CaPt2P2 (I4/mmm) by DFT (PBEsol) → density of states within about 0.2 eV of the Fermi level 0.360 states/eV per atom
ordered Ba0.5Sr0.5TiO3 (P4mm, tetragonal) by MACE-MPA-0 (machine-learned potential) → formation energy -3.3 eV/atom
NbRuN2 (P-6) by DFT (PBE) → calculated band gap 0.0 eV
lead zirconate (P4mm, tetragonal) by DFT (PBE) → volume 15 Å³/atom [measured: PbZrO3 (Pbam): volume 14.25 Å³/atom (300 K, diffraction)]
rubidium auride (Pm-3m, cubic), -4.5% biaxial strain in the (001) plane by r2SCAN meta-GGA (remark: doubtful: the gap is so narrow that the bands may be crossed or inverted) → calculated band gap 0.1 eV
GeSi2N4 (Cc), -1% biaxial strain in the (001) plane by HSE06@PBE → calculated smallest direct gap 5.049 eV
21R-silicon carbide, +0.8% biaxial strain in the (0001) plane by vdW-DF-C09 → calculated smallest direct gap 2.898 eV [measured: unstrained SiC (3C, F-43m): smallest direct gap 6.0 eV (298 K)]
bcc lithium by DFT (PBEsol) → volume 20 Å³/atom [measured: volume 21.61 Å³/atom (293 K, diffraction)]
Tl2CdTiTe4 (I-42m) by DFT (PBE) (remark: without LO-TO splitting) → highest zone-center phonon 265 cm-1
wurtzite CdSe (P63mc), +1% uniaxial strain along [0001] by DFT-LDA → volume 27 Å³/atom [measured: unstrained CdSe (P63mc): volume 28.05 Å³/atom (diffraction)]
In4GaAlN6 (Cm, monoclinic) by DFT (PBEsol) → hole mass (harmonic mean over directions) 0.161 m_e
CaSrTi2O6 (Amm2), -3% biaxial strain in the (001) plane, other dimensions held by PBE0 → calculated smallest direct gap 4.670 eV
CrNbO4 (I-4m2), +0.5% biaxial strain in the (110) plane by r2SCAN meta-GGA → lattice constant a 3.899 Å, lattice constant c 9.513 Å, density 4.798 g/cm³, mean distance to the nearest neighbour 1.981 Å, shortest distance from O to its first shell of neighbours 1.975 Å, longest distance from O to its first shell of neighbours 2.007 Å
MoTe4Br (P-1) by PBE+D3(BJ) → volume 29 Å³/atom
NiAs-type molybdenum mononitride (P63/mmc, hexagonal), -1% uniaxial strain along [1-100] by DFT (PBE) → volume 10 Å³/atom [measured: unstrained MoN (P63mc): volume 10.01 Å³/atom (diffraction)]
ordered NbSe0.5Te1.5, 2D sheet, +1.6% uniaxial strain along a shortest lattice vector by PW91 → work function 5.2 eV
TiSiC2 (P3m1, trigonal), -0.75% biaxial strain in the (0001) plane by r²SCAN+rVV10 → electron effective mass 0.31 m_e
PtSiCSn (P3m1, trigonal), at 3 GPa by DFT (PBE) → change in volume -2.602 %
ordered InP0.2As0.4Sb0.4 (Imm2, orthorhombic) by MACE-MPA-0+D3(BJ) (machine-learned potential) → formation energy -0.1 eV/atom
Ga2BP3 (Imm2, orthorhombic), +1.5% biaxial strain in the (001) plane by HSE06@PBE → calculated smallest direct gap 1.911 eV
Mg2SSe (P3m1), -1% uniaxial strain along [0001] by SevenNet-l3i5+D3(BJ) (machine-learned potential) → volume 24 Å³/atom
Sr3HfTiO7 (I4mm, tetragonal) by DFT (PBEsol) → hole mass (harmonic mean over directions) 1.385 m_e
Sn3SeO6 (P-1, triclinic), +1.6% biaxial strain in the (001) plane, other dimensions held by rev-vdW-DF2 → energy relative to the unstrained cell 1.505 meV/atom, mean in-plane stress, positive in tension 1.202 GPa
Sn3GeSi8 (Cm, monoclinic) by PET-OMAD-S (machine-learned potential) (remark: without LO-TO splitting) → highest zone-center phonon 458 cm-1